DFT results

According to MACE-MPA-0 (machine-learned potential), MnGeS2 (space group C2/m) (-0.5% biaxial strain in the (001) plane) has an E(ε) − E(0) of 0.204 meV/atom and a direction-averaged in-plane stress σip (positive for tension) of -0.349 GPa.
At the DFT (PBEsol) level, monoclinic rubidium silver gold sulfide RbAgAu6S4 (space group No. 8) (remark: doubtful) shows an average electron effective mass of 1.08 m_e.
At the BLYP level, tetragonal PbSi4C5 (space group No. 119) (remark: doubtful: it includes the strain energy of another functional's geometry) shows a formation energy from the elements of 0.22 eV per atom.
According to bond-order (force field), wurtzite CdSe (space group P63mc) (at 2 GPa) has a volume per atom of 26.7 Å^3/atom. When CdSe (P63mc) at ambient pressure is measured, the volume is 28.05 Å³/atom (diffraction).
According to DFT (PBEsol), cubic manganese ruthenium germanide MnRu2Ge (space group No. 225) (remark: not the ground state) has a wavenumber of the lowest-lying optical phonon at the Brillouin zone centre (negative if imaginary) of 197.0 cm^-1.
According to HSE06@PBE, a sheet of GaSbTe3 has an electron affinity (EA) of 4.55 eV.
According to MACE-MPA-0 (machine-learned potential), Cd2SnGeO6 (space group R3) has a single-crystal elastic constant C44 of 24.78 GPa, a VRH Poisson's ratio of 0.353, a longitudinal sound speed in the polycrystalline material of 5.338 km s⁻¹, a polycrystalline shear wave velocity of 2.544 km s⁻¹ and an elastic Debye temperature θD of 365.2 K.
According to r2SCAN meta-GGA, rhombohedral cesium barium bromide Cs4BaBr6 (space group No. 167) (+3.6% uniaxial deformation along [11-20]) (remark: doubtful) has a directional harmonic mean hole mass ⟨1/mh*⟩⁻¹ of 2.257 m_e.
At the r2SCAN meta-GGA level, hexagonal Fe-Ru compound Fe7Ru (space group No. 187) (at a pressure of 4 GPa) shows a volume per atom of 10.3 Å^3/atom.
According to MS2, a 2D form of InBiPBr (in-plane strain: +4%, biaxial) (remark: without LO-TO splitting) has an ω_max(Γ) of 242 cm^-1.
At the r2SCAN meta-GGA level, hexagonal thallium monoselenide (space group No. 194) (atoms initially in the NiAs-type arrangement) (remark: doubtful) shows an average Fermi velocity of 7.303 10⁵ m/s.
At the DFT (PBEsol) level, RuIr (space group P4/mmm) (+1.5% biaxial strain in the (001) plane) shows a wavenumber of the lowest-lying optical phonon at the Brillouin zone centre (negative if imaginary) of 152.7 cm^-1.